With MACE-MPA-0 (machine-learned potential), we obtain for InGaAl2O6 in P-3m1 a shear modulus (VRH average) of 89.24 GPa, a Young's modulus (Voigt–Reuss–Hill average) of 231.1 GPa, a C11 of 288.9 GPa, a C12 of 158.5 GPa, a C13 of 119.0 GPa and a C33 of 318.4 GPa.

Calculations on Ru6Ge2Si in P-6 with PET-OMat-S (machine-learned potential) yield a shear modulus (VRH average) of 61.73 GPa, a Young's modulus (Voigt–Reuss–Hill average) of 169.0 GPa, a C11 of 272.1 GPa, a C12 of 210.5 GPa, a C13 of 160.3 GPa and a C33 of 323.7 GPa.

With PET-OMat-S (machine-learned potential), we obtain for Cd2SSe in P3m1 a shear modulus (VRH average) of 16.09 GPa, a Young's modulus (Voigt–Reuss–Hill average) of 43.48 GPa, a C11 of 70.82 GPa, a C12 of 40.52 GPa, a C13 of 33.62 GPa and a C33 of 80.37 GPa.

Calculations on AgAlW2O8 in C2/c with PET-MAD-S 1.6 (machine-learned potential) yield a shear modulus (VRH average) of 55.06 GPa, a Young's modulus (Voigt–Reuss–Hill average) of 145.8 GPa, a Poisson's ratio (Voigt–Reuss–Hill average) of 0.325, a longitudinal sound speed in the polycrystalline material of 5.216 km s⁻¹, an isotropic aggregate V_S of 2.659 km s⁻¹ and a Debye temperature from elastic constants of 396.4 K.

Calculations on ordered Cd0.5Zn0.5Te in P3m1 with DFT (PBEsol) yield a shear modulus (VRH average) of 17.54 GPa, a Young's modulus (Voigt–Reuss–Hill average) of 46.52 GPa, a C11 of 67.46 GPa, a C12 of 33.90 GPa and a C13 of 28.31 GPa.

With PET-OMat-S (machine-learned potential), we obtain for L10 CoPt a shear modulus (VRH average) of 99.27 GPa, a Young's modulus (Voigt–Reuss–Hill average) of 244.7 GPa, a C11 of 347.7 GPa, a C12 of 36.71 GPa, a C13 of 96.54 GPa and a C33 of 225.1 GPa. When CoPt (phase not stated) is measured, the Young's modulus is 196.13 GPa (tempered after quenching, partly ordered).

Calculations on Mg2ZnS2Se in Cm with PET-MAD-S 1.6 (machine-learned potential) yield a shear modulus (VRH average) of 23.50 GPa, a Young's modulus (Voigt–Reuss–Hill average) of 62.29 GPa, a Poisson's ratio (Voigt–Reuss–Hill average) of 0.325, a longitudinal sound speed in the polycrystalline material of 5.382 km s⁻¹, an isotropic aggregate V_S of 2.738 km s⁻¹ and a Debye temperature from elastic constants of 322.6 K.

Calculations on WZ indium phosphide with PBEsol+D3(BJ) yield a shear modulus (VRH average) of 31.59 GPa, a Young's modulus (Voigt–Reuss–Hill average) of 82.26 GPa, a C11 of 114.7 GPa, a C12 of 51.51 GPa and a C13 of 39.32 GPa. As measured, InP (F-43m) has a shear modulus of 33 GPa and a Young's modulus of 89 GPa.

Calculations on Cs2AuInI6 in P4/mmm with PET-OMat-S (machine-learned potential) yield a shear modulus (VRH average) of 7.66 GPa, a Young's modulus (Voigt–Reuss–Hill average) of 20.13 GPa, a C11 of 35.11 GPa, a C12 of 11.43 GPa, a C13 of 11.21 GPa and a C33 of 25.82 GPa.

With PET-OMat-S (machine-learned potential), we obtain for LiNa2CuS2 in P-6m2 a shear modulus (VRH average) of 23.77 GPa, a Young's modulus (Voigt–Reuss–Hill average) of 59.48 GPa, a C11 of 109.0 GPa, a C12 of 41.40 GPa, a C13 of 18.10 GPa and a C33 of 39.66 GPa.

With PET-MAD-S 1.6 (machine-learned potential), we obtain for CdSnSSe in P4/mmm a shear modulus (VRH average) of 27.55 GPa, a Young's modulus (Voigt–Reuss–Hill average) of 71.63 GPa, a C11 of 100.3 GPa, a C12 of 57.74 GPa, a C13 of 29.34 GPa and a C33 of 105.2 GPa.

Calculations on CsGeBrI2 in P4/mmm with DFT (r2SCAN) yield a shear modulus (VRH average) of 13.35 GPa, a Young's modulus (Voigt–Reuss–Hill average) of 33.23 GPa, a C11 of 48.01 GPa, a C12 of 5.98 GPa and a C13 of 9.97 GPa.

With PET-OMAD-S (machine-learned potential), we obtain for NbV4Si3 in I4/mcm a shear modulus (VRH average) of 102.9 GPa, a Young's modulus (Voigt–Reuss–Hill average) of 260.4 GPa, a C11 of 384.9 GPa, a C12 of 96.35 GPa, a C13 of 100.2 GPa and a C33 of 309.3 GPa.

With PET-OMat-S+D3(BJ) (machine-learned potential), we obtain for ordered ZnTe0.25Se0.75 in P-43m a shear modulus (VRH average) of 25.94 GPa, a Young's modulus (Voigt–Reuss–Hill average) of 67.75 GPa, a C11 of 79.00 GPa, a C12 of 47.67 GPa, a C44 of 36.38 GPa and a Poisson's ratio (Voigt–Reuss–Hill average) of 0.306.

With DFT (PBEsol), we obtain for KSbO2 in R-3m a shear modulus (VRH average) of 38.68 GPa, a Young's modulus (Voigt–Reuss–Hill average) of 99.71 GPa, a C11 of 142.9 GPa, a C12 of 56.12 GPa, a C13 of 48.91 GPa and a C33 of 118.5 GPa.

With PET-OMAD-S (machine-learned potential), we obtain for In3Al3N5P in P3m1 a shear modulus (VRH average) of 24.90 GPa, a Young's modulus (Voigt–Reuss–Hill average) of 70.32 GPa, a C11 of 159.9 GPa, a C12 of 105.8 GPa, a C13 of 116.4 GPa and a C33 of 225.8 GPa.

Calculations on WMoS2Te2 in P-6m2 with rev-vdW-DF2 yield a shear modulus (VRH average) of 33.66 GPa, a Young's modulus (Voigt–Reuss–Hill average) of 82.67 GPa, a C11 of 158.6 GPa, a C12 of 58.54 GPa, a C13 of 12.54 GPa and a C33 of 53.87 GPa.

Calculations on NiMo in P2/m with SevenNet-l3i5 (machine-learned potential) yield a shear modulus (VRH average) of 45.30 GPa, a Young's modulus (Voigt–Reuss–Hill average) of 127.8 GPa, a Poisson's ratio (Voigt–Reuss–Hill average) of 0.410, a longitudinal sound speed in the polycrystalline material of 5.561 km s⁻¹, an isotropic aggregate V_S of 2.167 km s⁻¹ and a Debye temperature from elastic constants of 308.6 K.

With MACE-MPA-0 (machine-learned potential), we obtain for HfNb5N6 in P-31m a shear modulus (VRH average) of 148.3 GPa, a Young's modulus (Voigt–Reuss–Hill average) of 391.5 GPa, a C11 of 559.2 GPa, a C12 of 261.0 GPa, a C13 of 250.2 GPa and a C33 of 620.8 GPa.

With SevenNet-0 (machine-learned potential), we obtain for PNbO4 in Cmcm a shear modulus (VRH average) of 59.67 GPa and a Young's modulus (Voigt–Reuss–Hill average) of 150.2 GPa.

Calculations on rutile tin dioxide in P42/mnm (relaxed from Imma) with DFT (PBEsol) yield a shear modulus (VRH average) of 88.33 GPa, a Young's modulus (Voigt–Reuss–Hill average) of 230.7 GPa, a C11 of 234.9 GPa, a C12 of 168.6 GPa, a C13 of 149.8 GPa and a C33 of 415.4 GPa. In the lab, it shows a shear modulus of 101.67 GPa (rutile, 298 K, Hill average from single-crystal constants, ultrasonic pulse), a Young's modulus of 230 GPa (typical, dense ceramic), a C11 of 261.7 GPa (cassiterite (rutile structure), 298 K), a C12 of 177.2 GPa (single crystal), a C13 of 156 GPa (single crystal, ultrasonic pulse superposition) and a C33 of 449.6 GPa (single crystal).

With PET-OMat-S (machine-learned potential), we obtain for InBSb2 in P3m1 a shear modulus (VRH average) of 16.23 GPa, a Young's modulus (Voigt–Reuss–Hill average) of 43.76 GPa, a C11 of 60.78 GPa, a C12 of 28.21 GPa, a C13 of 50.79 GPa and a C33 of 93.47 GPa.

With PET-OMat-S (machine-learned potential), we obtain for Zr2VN3 in P-3m1 a shear modulus (VRH average) of 125.2 GPa, a Young's modulus (Voigt–Reuss–Hill average) of 319.2 GPa, a C11 of 379.6 GPa, a C12 of 144.8 GPa, a C13 of 174.8 GPa and a C33 of 380.4 GPa.

Calculations on potassium iodide (KI) in Fm-3m with DFT (PBE) yield a shear modulus (VRH average) of 6.08 GPa, a Young's modulus (Voigt–Reuss–Hill average) of 15.35 GPa, a C11 of 24.45 GPa, a C12 of 3.95 GPa and a C44 of 4.22 GPa. As measured, it has a shear modulus of 6.2 GPa (cubic), a Young's modulus of 15.34 GPa (NaCl structure, polycrystal, 298 K, Voigt-Reuss-Hill average of single-crystal constants, from single-crystal elastic constants), a C11 of 26.7 GPa (adiabatic), a C12 of 4.3 GPa (rocksalt) and a C44 of 3.7 GPa (cubic, single crystal, 298 K).

With PET-OMAD-S (machine-learned potential), we obtain for ordered In0.5Ga0.5Sb in P3m1 a shear modulus (VRH average) of 21.20 GPa, a Young's modulus (Voigt–Reuss–Hill average) of 54.77 GPa, a C11 of 71.67 GPa, a C12 of 32.04 GPa, a C13 of 24.41 GPa and a C33 of 90.05 GPa.

With DFT-LDA, we obtain for zirconium silicon selenide (ZrSiSe) in P4/nmm (remark: doubtful) a shear modulus (VRH average) of 89.97 GPa, a Young's modulus (Voigt–Reuss–Hill average) of 219.2 GPa, a C11 of 255.6 GPa, a C12 of 75.03 GPa, a C13 of 82.38 GPa and a C33 of 185.5 GPa.

Calculations on Mg2Ge3O8 in P63mc with rigid-ion Morse (force field) yield a shear modulus (VRH average) of 67.45 GPa, a Young's modulus (Voigt–Reuss–Hill average) of 178.4 GPa, a C11 of 359.0 GPa, a C12 of 136.1 GPa, a C13 of 96.34 GPa and a C33 of 205.4 GPa.

With MACE-MPA-0 (machine-learned potential), we obtain for HfZrTiN3 in P-3m1 (P-3m1 order with 33% unlike pairs) a shear modulus (VRH average) of 135.6 GPa, a Young's modulus (Voigt–Reuss–Hill average) of 346.9 GPa, a highest Γ-point phonon frequency of the simulation cell of 506.7 cm⁻¹, an energy relative to the P3m1 ordering of 0.904 meV/atom, a Poisson's ratio (Voigt–Reuss–Hill average) of 0.279 and a longitudinal sound speed in the polycrystalline material of 7.054 km s⁻¹.

With DFT (PBE), we obtain for Hg3Zn3TeS2Se3 in P31m a shear modulus (VRH average) of 18.24 GPa, a Young's modulus (Voigt–Reuss–Hill average) of 48.57 GPa, a C11 of 70.53 GPa, a C12 of 37.60 GPa, a C13 of 31.25 GPa and a C33 of 92.60 GPa.

With PET-OMAD-S (machine-learned potential), we obtain for PdAu2In3 in Cmmm (remark: doubtful: it relaxed to a cell whose proportions differ from the given one's by over 8%) a shear modulus (VRH average) of 20.11 GPa, a Young's modulus (Voigt–Reuss–Hill average) of 55.17 GPa, a Poisson's ratio (Voigt–Reuss–Hill average) of 0.372, a longitudinal sound speed in the polycrystalline material of 2.938 km s⁻¹, an isotropic aggregate V_S of 1.327 km s⁻¹ and a Debye temperature from elastic constants of 162.8 K.

Calculations on Mo6CoCu in Pm-3 with MACE-MPA-0 (machine-learned potential) yield a shear modulus (VRH average) of 90.84 GPa, a Young's modulus (Voigt–Reuss–Hill average) of 244.3 GPa, a C11 of 438.9 GPa, a C12 of 174.4 GPa, a C44 of 70.37 GPa and a Poisson's ratio (Voigt–Reuss–Hill average) of 0.345.

Calculations on Na2SrCdSb2 in Pmc21 with DFT (PBEsol) yield a shear modulus (VRH average) of 15.45 GPa, a Young's modulus (Voigt–Reuss–Hill average) of 39.82 GPa, a Poisson's ratio (Voigt–Reuss–Hill average) of 0.289, a longitudinal sound speed in the polycrystalline material of 3.323 km s⁻¹ and an isotropic aggregate V_S of 1.810 km s⁻¹.